First-principles data

According to r2SCAN, Cs2ZnSn3Se8 (P212121) has a volume of 34 Å³ per atom. In experiments on Cs2ZnSn3Se8 (P212121), the volume is 32.44 Å³/atom (293 K, diffraction).